When CuBr (space group #225) is calculated with PET-MAD-S 1.6 (machine-learned potential), the average volume per atom is 19.0 Å³ per atom. Experiment gives CuBr (F-43m) a volume of 23.03 Å³/atom (diffraction).

We ran PET-OMat-S (machine-learned potential) on InGaAl4Sb6 (space group P3m1) (-0.8% biaxial strain in the (0001) plane) and found that its E_strained − E_unstrained is 1.269 meV/atom and its average in-plane stress (σxx + σyy)/2 (tensile > 0) is -0.826 GPa.

When AuZr2 (space group #139) is calculated with DFT (r2SCAN) (remark: without LO-TO splitting), the maximum zone-center phonon frequency (no LO-TO splitting) is 217 cm-1.

When AuCuSn2 (space group P-3m1) is calculated with PET-OMAD-S (machine-learned potential), the bulk modulus is 85 GPa.

We ran PBE+D3(BJ) on ordered Hf0.5Zr0.5Se2 (space group #164) (+2.4% [1-100]/[11-20] shear strain) and found that its minimum optical phonon frequency ω_min at the Γ point (imaginary modes negative) is 26.45 cm-1.

We ran PET-OMat-S (machine-learned potential) on ilmenite-type MnGeO3 (space group #148) (uniaxial [0001] strain of +1%) and found that its average volume per atom is 11.0 Å³ per atom. In experiments on unstrained MnGeO3 (Pbca), the volume is 12.07 Å³/atom (diffraction).

We ran PET-MAD-S 1.6 (machine-learned potential) on tetragonal SrTiO3 (space group #140) and found that its energy relative to the P63/mmc phase is -41.25 meV/atom.

When SiC7 (space group #215) ((001) biaxial strain, ε = +1%) is calculated with GW (G₀W₀@PBE), the calculated energy gap is 3.53 eV.

We ran DFT (PBE) on 10H-SiC (space group #156) and found that its calculated energy gap is 2.00 eV. In experiments on SiC (6H), the band gap is 3.03 eV (indirect; same value listed for 0 K and room temperature).

When VSnS4 (space group #164) (uniaxial [1-100] strain of +0.5%) is calculated with PBE+D3(BJ), the a is 3.488 Å, the unit-cell edge length c is 11.22 Å, the calculated density is 4.196 g/cm3, the mean NN distance is 2.471 Å, the smallest first-neighbour distance of vanadium is 2.411 Å and the distance from V to its farthest first-shell neighbor is 2.417 Å.

When a sheet of Ti2ZrSe6 is calculated with DFT (r2SCAN), the DOS(EF) is 0.212 states/eV per atom.

When a sheet of MnNiP2S6 is calculated with DFT (PBE), the ionisation energy is 5.30 eV.

We ran DFT (LDA) on AuCu2Sn (space group #38) (under biaxial strain of +1% in the (001) plane, other dimensions fixed) and found that its electronic DOS in a window of about ±0.2 eV centered on the Fermi energy is 0.291 states/eV per atom.

We ran HSE06@PBE on InGaO3 (space group #155) ((0001) biaxial strain, ε = -1.5%) and found that its calculated minimum direct energy gap is 3.128 eV. As measured, unstrained InGaO3 (β-Ga2O3 type, C2/m) has a band gap of 3.3 eV (approximate).

We ran DFT (PBEsol) on mu-Nb6Co7 (space group R-3m) (+3% biaxial strain in the (0001) plane) and found that its strain perpendicular to the (0001) plane is -2.137 %.

When ordered In0.5Ga0.25Al0.25N (space group #156) (P3m1 ordered phase, 30% dissimilar pairs) is calculated with PBE+D3(BJ) (remark: doubtful: it includes the strain energy of another functional's geometry), the E − E(P3m1 order, 40% unlike pairs) is -0.244 meV/atom.